r²SCAN+D4 gives MoNO3(AsO4) in C2 a net spin moment of 0.0 μ_B/atom.

DFT (r2SCAN) gives vanadium dioxyfluoride in Cc an electronic dielectric permittivity εel (r2SCAN meta-GGA) of 4.79.

hybrid DFT (HSE06) gives enargite-type copper thiophosphate an atomic volume of 18 Å^3/atom. In experiments on it, the volume is 17.52 Å³/atom (diffraction).

DFT (r2SCAN) predicts that CeNF in F-43m has a net spin moment of 0.0 μ_B/atom.